Volume, by material and method

C4H12F2Ga2N2O8P2 (P-1): calculated: r2SCAN+rVV10 8.44 Å³/atom | expt.: 8.72 Å³/atom (293 K, diffraction)
R-phase TiNi (P-3): calculated: HSE06 13.36 Å³/atom; PET-OMAD-S (machine-learned potential) 13.07 Å³/atom; r2SCAN 13.33 Å³/atom | expt.: 13.66 Å³/atom (diffraction)
ZnAl2O4 spinel (Fd-3m): calculated: PBE0 9.42 Å³/atom; HSE06 9.42 Å³/atom; LDA 9.188 Å³/atom | expt.: 9.46 Å³/atom (diffraction)
LiAlSi4O10 (P2/c): calculated: r2SCAN 13.34 Å³/atom | expt.: 13.25 Å³/atom (diffraction)